Simulation summary

Within GGA-PBEsol, Co3Ni3N2 in P321, No. 150 (1 + 1 superlattice) is found to have a DOS within ~0.4 eV of E_F of 1.036 states/eV per atom, a spin polarisation in the vicinity of the Fermi level of -22.39 % and a maximum atom-resolved spin moment of 0.603 μ_B.
Within MACE-MPA-0 (machine-learned potential), otavite (CdCO3) is found to have a V/N of 12.0 Å³ per atom. Experiment gives it a volume of 11.39 Å³/atom (diffraction).
Within GGA-PBE, In2GaSb3 in I-4m2, No. 119 is found to have an E_form of -0.12 eV per atom.
Within GGA-PBE, LiAgPdO2 in Imm2, No. 44 is found to have a hole eff. mass (directional harmonic avg.) of 0.790 m0.
A two-dimensional crystal of InS was studied in HSE, where its CBM depth below vacuum equals 4.12 eV.
orthorhombic SiS2 was studied in RPBE+D3 (remark: doubtful: it includes the strain energy of another functional's geometry), where its E_form equals -0.72 eV per atom. In the lab, it shows a formation enthalpy of -250.6 kJ/mol (298 K).
Within HSE06@PBE, a two-dimensional crystal of InTe (two layers, parallel, Te over a hollow) is found to have a computed VBM–CBM gap of 1.50 eV.
Within PET-OMat-S+D3(BJ) (machine-learned potential), Ga2AsP in P-4m2, No. 115 (2 + 2 superlattice) is found to have a Voigt–Reuss–Hill shear modulus of 43.60 GPa, an aggregate Young's modulus Y (VRH) of 109.2 GPa, a ν_H of 0.252, a H_V (empirical estimate) of 6.583 GPa, a longitudinal acoustic velocity (polycrystalline average) of 5.270 km s⁻¹ and a polycrystalline shear wave velocity of 3.035 km s⁻¹.
Within r²SCAN, ZnPbHg2S2Te2 in P3m1 (2 + 2 superlattice) is found to have a crystal density of 6.710 g/cc, a mean NN distance of 2.637 angstrom, a cell length a of 4.294 angstrom, a unit-cell parameter c of 30.78 angstrom, an average distance between each Zn atom and its closest neighbour of 2.374 angstrom and an average distance between each Pb atom and its closest neighbour of 3.034 angstrom.
Within LDA, a sheet of WS2 (two layers, turned 180°, S over W) is found to have a bilayer binding energy of 0.205 J/m².
Within GGA-PBE, GaAlSbAs in Pc (2 + 2 superlattice) is found to have a V/N of 26.7 Å³ per atom.
Within GLLB-SC, BaPbTi2O6 in Pmm2 (1 + 1 superlattice) is found to have a computed VBM–CBM gap of 3.31 eV.
Within PBE+D3(BJ), a two-dimensional crystal of TiSe2 (two layers, parallel, Se over Se) is found to have a DOS within ~0.2 eV of E_F of 0.290 states/eV per atom and a bilayer binding energy of 0.354 J/m².
MnFe3Pt2Co2 in Amm2, No. 38 was studied in GGA-PBEsol, where its crystal density equals 12.27 g/cc, its mean NN distance equals 2.520 angstrom, its cell length a equals 3.733 angstrom, its lattice parameter b equals 7.355 angstrom, its unit-cell parameter c equals 7.203 angstrom and its mean Co–neighbor distance (12 nearest neighbors) equals 2.581 angstrom.
NaAgSe in P4/nmm was studied in GGA-PBE, where its E_form equals -0.62 eV per atom.
Zn4TeSeS2 in Pm, No. 6 (2 + 2 superlattice) was studied in GLLB-SC, where its hole eff. mass (directional harmonic avg.) equals 0.382 m0.